According to PBE, cubic GaV4Se8 has a volume of 21 Å³/atom. As measured, GaV4Se8 (F-43m) has a volume of 20.02 Å³/atom (diffraction).
At the r²SCAN level, cubic Co3O4 shows a volume of 9 Å³/atom. Measurements on it find a volume of 9.37 Å³/atom (diffraction).